Computed values

monoclinic Sr<sub>2</sub>CaWO<sub>6</sub>
functional: AM05
V/N: 13.8 Å³/atom
measured: volume 13.84 Å³/atom (293 K, diffraction)

monoclinic GdCd<sub>4</sub>O(BO<sub>3</sub>)<sub>3</sub> (Cm)
functional: BEEF-vdW
V/N: 12.6 Å³/atom
measured: volume 12.04 Å³/atom (293 K, diffraction)

orthorhombic erbium orthoferrite (Pnma)
functional: DFT (LDA)
V/N: 9.6 Å³/atom
measured: volume 11.15 Å³/atom (diffraction)

B11 TiAu (P4/nmm)
functional: revTPSS
V/N: 16.5 Å³/atom
measured: TiAu (Pm-3m): volume 17.23 Å³/atom (diffraction)

half-Heusler HfPtSn
functional: hybrid DFT (HSE06)
V/N: 21.2 Å³/atom
measured: volume 20.94 Å³/atom (diffraction)

Heusler Co<sub>2</sub>FeGe (Fm-3m)
functional: DFT (r2SCAN)
V/N: 11.6 Å³/atom

orthorhombic ErBiW<sub>2</sub>O<sub>9</sub> (Pnma)
functional: rev-vdW-DF2
V/N: 13.7 Å³/atom
measured: volume 13.79 Å³/atom (293 K, diffraction)

rutile-type cobalt(II) fluoride
functional: AM05
V/N: 11.4 Å³/atom
measured: volume 11.69 Å³/atom (diffraction)

cotunnite-type thorium disulfide
functional: r2SCAN-L
V/N: 22.6 Å³/atom
measured: volume 22.25 Å³/atom (diffraction)

rhombohedral PtTe (R-3m)
functional: MS2
V/N: 22.4 Å³/atom
measured: volume 22.65 Å³/atom (diffraction)

monoclinic iodine monochloride (P2<sub>1</sub>/c)
functional: BEEF-vdW
V/N: 41.8 Å³/atom
measured: volume 35.72 Å³/atom (diffraction)

half-Heusler MnIrSn
functional: MS2
V/N: 19.1 Å³/atom
measured: volume 19.69 Å³/atom (diffraction)

tetragonal CsPb<sub>2</sub>Br<sub>5</sub> (I4/mcm)
functional: B3LYP
V/N: 40.0 Å³/atom

hcp scandium (P6<sub>3</sub>/mmc)
functional: rev-vdW-DF2
V/N: 23.9 Å³/atom
measured: volume 24.81 Å³/atom (diffraction)

Nb3Au (Pm-3n)
functional: B3LYP
V/N: 18.3 Å³/atom
measured: volume 17.66 Å³/atom (diffraction)

orthorhombic arsenic pentoxide
functional: HSE06+D3
V/N: 12.0 Å³/atom
measured: volume 12.07 Å³/atom (diffraction)

orthorhombic CaZrO3 (Pnma)
functional: hybrid DFT (HSE06)
V/N: 12.8 Å³/atom
measured: volume 12.87 Å³/atom (diffraction)

beta-gallium(II) sulfide (P6<sub>3</sub>/mmc)
functional: r2SCAN0
V/N: 22.4 Å³/atom
measured: volume 21.57 Å³/atom (diffraction)

D03 triiron aluminide
functional: DFT-PBEsol
V/N: 11.3 Å³/atom

thiospinel manganese thiochromite
functional: RPBE
V/N: 18.9 Å³/atom
measured: volume 18.45 Å³/atom (diffraction)

AlB2-type scandium diboride
functional: r2SCAN+rVV10
V/N: 10.0 Å³/atom
measured: volume 10.08 Å³/atom (diffraction)

orthorhombic indium(I) iodide (Cmcm)
functional: vdW-DF2
V/N: 45.2 Å³/atom
measured: volume 37.35 Å³/atom (diffraction)

defect chalcopyrite zinc thiogallate
functional: r2SCAN0
V/N: 20.9 Å³/atom

Zn3In2S6 (P3m1)
functional: optB86b-vdW
V/N: 21.6 Å³/atom
measured: volume 22.29 Å³/atom (diffraction)